Computed values

[PBEsol] Ni3Zn2O5 [R-3m, rhombohedral], ↑↓↑↓ spin stacking of (11-20) planes (remark: doubtful: the cell isn't fully relaxed): cell volume per atom = 9.2 Å³ per atom
[PBEsol] FeCo [R-3m, rhombohedral]: cell volume per atom = 10.9 Å³ per atom; vs experiment: FeCo (Pm-3m): volume 11.66 Å³/atom (diffraction)
[PET-OMat-S+D3(BJ) (machine-learned potential)] MgPbN2 [R-3m]: cell volume per atom = 12.4 Å³ per atom
[PET-MAD-S 1.6+D3(BJ) (machine-learned potential)] ScAlN2 [Cm], -1.5% biaxial strain in the (010) plane: cell volume per atom = 11.9 Å³ per atom